We ran MACE-MPA-0 (machine-learned potential) on Eu$_4$Sn$_3$S$_2$Te$_5$ (space group Cm) and found that its volume is 32 Å³ per atom.

When CeSeF (space group P6$_3$/mmc) is calculated with PBEsol, the volume is 19 Å³ per atom.

Measurements on unstrained ZrMo2O8 (C2/c) find a volume of 13.00 Å³/atom (diffraction). When ZrMo$_2$O$_8$ (zirconium(IV) molybdate) (space group P$\bar{3}$m1) (under uniaxial strain of -1% in the [1$\bar{1}$00] direction) is calculated with r2SCAN+D3(BJ) (remark: doubtful: it relaxed to a cell whose proportions differ from the given one's by over 8%), the volume is 15 Å³ per atom.

We ran MACE-MPA-0 (machine-learned potential) on TiIrGe (space group Pnma) and found that its volume is 15 Å³ per atom.

When RhBiSe (space group P2$_1$3) is calculated with HSE06, the volume is 21 Å³ per atom.

When La2InO2 (space group I4/mmm) is calculated with PBEsol, the volume is 23 Å³ per atom.

When CoGe$_2$ (cobalt digermanide) (space group Cmce) (under uniaxial strain of +1% in the [100] direction) is calculated with CHGNet 0.3.0 (machine-learned potential), the volume is 15 Å³ per atom.

We ran PBEsol on Na$_3$K$_3$Zn$_2$NiO$_6$ (space group P31m) and found that its volume is 20 Å³ per atom.